Calculated properties

According to PET-OMat-S (machine-learned potential), Co6Mg3Al2Si in Immm (at 1.5 gigapascals) has a volume of 12.1 Å^3/atom.
At the r2SCAN+rVV10 level, NiTa2Se6 in C2/m shows a volume of 21.8 Å^3/atom.
According to r²SCAN, Na2TeF6 in P-31m (P-31m order with 67% unlike pairs) has a volume of 14.2 Å^3/atom.
According to MEAM (force field), SiC in P3m1 (-2% biaxial strain in the (11-20) plane) has a volume of 10.1 Å^3/atom. When unstrained SiC (24-layer polytype, R3m) is measured, the volume is 10.37 Å³/atom (diffraction).